| formula | space group | system | functional | remark | result | experimental value |
|---|---|---|---|---|---|---|
| Ta2Nb2TeSe7 | - | nanosheet | PBEsol | - | density of states within about 0.4 eV of the Fermi energy 0.540 states/eV per atom | - |
| diamond cubic Si | Fd-3m, No. 227 | substitutional phosphorus (PSi), 3.12% P doping | PBE | - | computed largest spacing between adjacent energy levels near the Fermi level 0.560 eV; computed electronic gap between occupied and empty levels 0.000 eV | undoped Si (diamond cubic, Fd-3m): band gap 1.1 eV |
| monoclinic Si3GeO8 | C2, No. 5 | neutral missing oxygen atom (VO) (site 3 of 4), 48-atom cell, chemical potentials of the pure elements | r2SCAN | doubtful: it includes the strain energy of another functional's geometry | formation energy E_f 5.56 eV | - |
| 4Hc-TaSe2 | P63mc | - | rev-vdW-DF2 | doubtful | density of states within about 0.4 eV of the Fermi energy 0.655 states/eV per atom | - |
| (001)-oriented C49 TiSi2 surface | - | slab thickness = 5.4 Å | PBE | - | surface energy 1.70 J/m^2 | - |
| monoclinic LaYCo4Au4As4 | Pm, No. 6 | - | PBEsol | - | density of states within about 0.4 eV of the Fermi energy 0.764 states/eV per atom; spin polarization near E_F -15.09 %; largest local spin magnetic moment μ_spin 0.488 μ_B | - |
| Ta2O5 | Cmmm | N substituting for O (site 3 of 3), under +1.5% of biaxial strain in the (001) plane, 1 in 20 | PBE | - | total magnetization of the cell 1 μ_B; largest local spin magnetic moment μ_spin 0.529 μ_B | - |
| CuPt-ordered InAlP2 | - | zinc-on-aluminum substitution (ZnAl), 1 of 7 replaced | PBE+D3(BJ) | - | computed largest spacing between adjacent energy levels near the Fermi level 1.437 eV; computed electronic gap between occupied and empty levels 0.000 eV | Al0.5In0.5P (alloy, F-43m): smallest direct gap 2.69 eV (film, 5 K) |
| (001)-oriented monoclinic Ta3GeSi5 surface | C2, No. 5 | slab thickness = 19.8 Å | WC | doubtful: it includes the strain energy of another functional's geometry | surface energy 2.64 J/m^2 | - |
| TiGe2O6 | C2 | (001) surface, 11.7 Å film | HSE06 | - | IP 9.52 eV | - |
| tetragonal Zr3TiN4 | P4/mmm, No. 123 | carbon-on-nitrogen substitution (CN) (next to 1 Ti and 5 Zr), 1 of 16 replaced | LDA | doubtful: it includes the strain energy of another functional's geometry | ΔE_sub 2.47 eV | - |
| Na2CuTiS4 | P-6m2 | - | PET-OMat-S (machine-learned potential) | - | incompressibility 41 GPa | - |